Simulation summary

Calculations on MgCN₂ (magnesium carbodiimide) [R-3m] with r²SCAN yield an average volume per atom of 10.9 Å³/atom.
Calculations on RbSbF3Br [P-1] with SevenNet-l3i5 (machine-learned potential) yield an average volume per atom of 24.1 Å³/atom. Experiment gives RbSbF3Br (P-1) a volume of 22.29 Å³/atom (diffraction).
Calculations on La4H8BrCl3 [Pm] with BEEF-vdW yield an average volume per atom of 18.6 Å³/atom.
Calculations on V2WMo2 [R-3m] with r²SCAN yield an average volume per atom of 14.7 Å³/atom.
Calculations on HgZn3S3Te [Cm] with PBEsol yield an average volume per atom of 22.6 Å³/atom.
With MACE-MPA-0 (machine-learned potential), we obtain for Ba1 O3 Sr3 [R3m] an average volume per atom of 29.0 Å³/atom.
With r²SCAN, we obtain for Sr3LaAg2Zn2 [Cm] an average volume per atom of 30.4 Å³/atom.
Calculations on Ge1 Mn4 Sc4 Si3 [Pm] with PBEsol yield an average volume per atom of 15.0 Å³/atom.
With PBEsol, we obtain for Cu1 Hf1 Ir1 Sc1 [F-43m] an average volume per atom of 16.6 Å³/atom.
Calculations on Br3 Cd1 Cl3 Rb1 Sb1 [P1] with PET-OMat-S (machine-learned potential) yield an average volume per atom of 37.0 Å³/atom.
With PBEsol, we obtain for Hg2 Se3 Zn1 [P3m1] an average volume per atom of 26.6 Å³/atom.
Calculations on Bi1 H1 O6 Se2 [Cc] with HSE06+D3 yield an average volume per atom of 15.2 Å³/atom.
With HSE06, we obtain for Al2 Ga3 In1 N6 [C2] an average volume per atom of 11.6 Å³/atom.
With PBEsol, we obtain for Ag1 In1 Sr1 Zn2 [Imm2] an average volume per atom of 22.0 Å³/atom.
Calculations on CrPt3 [P63/mmc] with r2SCAN+rVV10 yield an average volume per atom of 14.7 Å³/atom. Experimentally, CrPt3 (Pm-3m) has a volume of 14.52 Å³/atom (diffraction).
With AM05+U, we obtain for I6 Mn1 Rb2 [Fm-3m] an average volume per atom of 40.5 Å³/atom.